{"compound": "GeTiSe3", "space_group": "R-3", "system": "at 3 GPa", "method": "r2SCAN+D3(BJ)", "volume [Å³ per atom]": 21.2}
{"compound": "ScPS2Se2", "space_group": "P1", "method": "r²SCAN", "volume [Å³ per atom]": 25.2}
{"compound": "AgGaTeS", "space_group": "I2_12_12_1", "method": "PET-OMat-S+D3(BJ) (machine-learned potential)", "volume [Å³ per atom]": 25.3}
{"compound": "BaLa2O2", "space_group": "I4/mmm", "system": "+1% biaxial strain in the (110) plane", "method": "GGA-PBEsol", "volume [Å³ per atom]": 33.5}
{"compound": "Sc2Hf5ZrN8", "space_group": "I4/mmm", "system": "-2% biaxial strain in the (110) plane", "method": "MACE-MPA-0 (machine-learned potential)", "volume [Å³ per atom]": 11.3}
{"compound": "PdS2I6", "space_group": "P-1", "method": "rev-vdW-DF2", "volume [Å³ per atom]": 34.7}
{"compound": "elemental chromium", "space_group": "Im-3m", "method": "GGA-PBEsol", "volume [Å³ per atom]": 11.1, "measured": "volume = 11.99 Å³/atom (diffraction)"}
{"compound": "MgZnS2", "space_group": "P3m1", "method": "HSE", "volume [Å³ per atom]": 21.3}
{"compound": "Y2ScGaN4", "space_group": "Pmm2", "method": "PET-OMat-S (machine-learned potential)", "volume [Å³ per atom]": 12.8}
{"compound": "MgHgZn2Te4", "space_group": "C2", "method": "r²SCAN", "volume [Å³ per atom]": 31.4}
{"compound": "RuP4", "space_group": "C2221", "method": "r2SCAN+D3(BJ)", "volume [Å³ per atom]": 15.3, "measured": "RuP4 (P-1): volume = 15.44 Å³/atom (diffraction)"}
{"compound": "GaAl4P2As3", "space_group": "R3m", "method": "HSE", "volume [Å³ per atom]": 21.8}
{"compound": "Ba2In2O5", "space_group": "Ima2", "system": "-1% uniaxial strain along [010]", "method": "SevenNet-0+D3(BJ) (machine-learned potential)", "volume [Å³ per atom]": 17.3, "measured": "unstrained Ba2In2O5 (Ima2): volume = 16.97 Å³/atom (diffraction)"}
{"compound": "La6SbBi5", "space_group": "C2/m", "system": "+0.75% uniaxial strain along [100]", "method": "MACE-MPA-0 (machine-learned potential)", "volume [Å³ per atom]": 37.0}
{"compound": "CaGd3Cd12", "space_group": "P-6m2", "method": "PET-OMat-S (machine-learned potential)", "volume [Å³ per atom]": 24.7}
{"compound": "Na2Sc2SbCl5", "space_group": "I4/mmm", "system": "at 1 GPa", "method": "optB88-vdW", "volume [Å³ per atom]": 24.2}
{"compound": "wurtzite indium monoarsenide", "space_group": "P6_3mc", "system": "+0.8% biaxial strain in the (10-10) plane", "method": "GGA-PBEsol", "volume [Å³ per atom]": 28.3, "measured": "unstrained InAs (F-43m): volume = 27.79 Å³/atom (diffraction)"}
{"compound": "Zr2TiPd2Si3", "space_group": "Cmc2_1", "method": "GGA-PBEsol", "volume [Å³ per atom]": 15.9}
{"compound": "CaSnS2", "space_group": "P4/mmm", "method": "rMS-RPBEl", "volume [Å³ per atom]": 24.6}
{"compound": "KTlBa2Br6", "space_group": "R3", "method": "r²SCAN", "volume [Å³ per atom]": 42.8}
{"compound": "CaLa2CoBi", "space_group": "Imma", "system": "-1% biaxial strain in the (001) plane", "method": "SevenNet-l3i5 (machine-learned potential)", "volume [Å³ per atom]": 31.1}
{"compound": "Ag3PtGa3Ge2", "space_group": "P-62m", "method": "PET-MAD-S 1.6 (machine-learned potential)", "volume [Å³ per atom]": 17.5}
{"compound": "CaCu3SiGe3O12", "space_group": "R-3", "method": "PET-OMat-S (machine-learned potential)", "volume [Å³ per atom]": 9.5}
{"compound": "TiPtPb", "space_group": "F-43m", "method": "HSE", "volume [Å³ per atom]": 20.5}
{"compound": "Ca2Zr2N5", "space_group": "P4/mmm", "method": "MACE-MPA-0 (machine-learned potential)", "volume [Å³ per atom]": 15.5}
{"compound": "pyrochlore calcium pyrotantalate", "system": "+1.6% uniaxial strain along [111]", "method": "r²SCAN", "volume [Å³ per atom]": 13.1, "measured": "unstrained Ca2Ta2O7 (Fd-3m): volume = 12.67 Å³/atom (diffraction)"}
{"compound": "HfTaGe", "space_group": "P4/nmm", "system": "at 5 GPa", "method": "GGA-PBEsol", "volume [Å³ per atom]": 17.4}
{"compound": "WAlO4", "space_group": "Imm2", "method": "GGA-PBEsol", "volume [Å³ per atom]": 10.1, "measured": "WAlO4 (C2/m): volume = 9.78 Å³/atom (diffraction)"}
{"compound": "Mn2Cr3GaS8", "space_group": "R-3m", "method": "HSE", "remark": "not the ground state", "volume [Å³ per atom]": 18.8}
{"compound": "La2C2N4ClF", "space_group": "Pm", "method": "HSE", "volume [Å³ per atom]": 15.3}
{"compound": "Fe6GaTl", "space_group": "P4/mmm", "system": "-1.5% biaxial strain in the (001) plane", "method": "CHGNet 0.3.0 (machine-learned potential)", "remark": "doubtful: it relaxed to a cell whose proportions differ from the given one's by over 8%", "volume [Å³ per atom]": 13.4}
{"compound": "Ag2FeCuAs2O8", "space_group": "P-4", "method": "PET-OMat-S (machine-learned potential)", "remark": "doubtful: it relaxed to a cell whose proportions differ from the given one's by over 8%", "volume [Å³ per atom]": 15.2}